Simulation summary

monoclinic Sn2HfSe6 [C2/m, monoclinic]
functional: r2SCAN+D3(BJ)
remark: without LO-TO splitting
highest phonon wavenumber at q = 0 (without LO–TO splitting): 243 cm^-1

monoclinic AuCuTlRbI4 [C2, monoclinic], +1% uniaxial strain along [100]
functional: hybrid DFT (HSE06)
remark: without LO-TO splitting
highest phonon wavenumber at q = 0 (without LO–TO splitting): 244 cm^-1

tetragonal AuCuBa2O4 [P4/mmm, tetragonal]
functional: hybrid DFT (HSE06)
remark: without LO-TO splitting
highest phonon wavenumber at q = 0 (without LO–TO splitting): 614 cm^-1

CdI2-type SiS2 [P-3m1], at 4.5 GPa
functional: rev-vdW-DF2
remark: without LO-TO splitting
highest phonon wavenumber at q = 0 (without LO–TO splitting): 570 cm^-1
measured: SiS2 (bulk chain structure of edge-sharing tetrahedra, Ibam) at ambient pressure: highest zone-centre phonon 630 cm⁻¹ (Raman)

monoclinic MgBaB2O5 [C2, monoclinic], -0.5% biaxial strain in the (100) plane
functional: DFT (r2SCAN)
remark: without LO-TO splitting
highest phonon wavenumber at q = 0 (without LO–TO splitting): 1380 cm^-1

orthorhombic PtIr5 [Cmmm, orthorhombic], +1% biaxial strain in the (001) plane
functional: hybrid DFT (HSE06)
remark: without LO-TO splitting
highest phonon wavenumber at q = 0 (without LO–TO splitting): 204 cm^-1

tetragonal silicon tetrachloride [I-42m, tetragonal], on the lattice of SiBr4
functional: rev-vdW-DF2
remark: without LO-TO splitting
highest phonon wavenumber at q = 0 (without LO–TO splitting): 574 cm^-1

orthorhombic aluminum thiophosphate [I222, orthorhombic]
functional: rev-vdW-DF2
remark: without LO-TO splitting
highest phonon wavenumber at q = 0 (without LO–TO splitting): 564 cm^-1

tetragonal Rh2LaSi2N [I4/mmm, tetragonal], +4.5% biaxial strain in the (100) plane, other dimensions held
functional: DFT (r2SCAN)
remark: without LO-TO splitting
highest phonon wavenumber at q = 0 (without LO–TO splitting): 756 cm^-1

tetragonal NiPt2Ta [I-4m2, tetragonal]
functional: DFT-PBEsol
remark: without LO-TO splitting
highest phonon wavenumber at q = 0 (without LO–TO splitting): 203 cm^-1

ThSi2-type yttrium disilicide [I4_1/amd, tetragonal]
functional: rev-vdW-DF2
remark: without LO-TO splitting
highest phonon wavenumber at q = 0 (without LO–TO splitting): 419 cm^-1

rhombohedral AlInMgO4 [R3m, rhombohedral]
functional: DFT-PBEsol
remark: without LO-TO splitting
highest phonon wavenumber at q = 0 (without LO–TO splitting): 704 cm^-1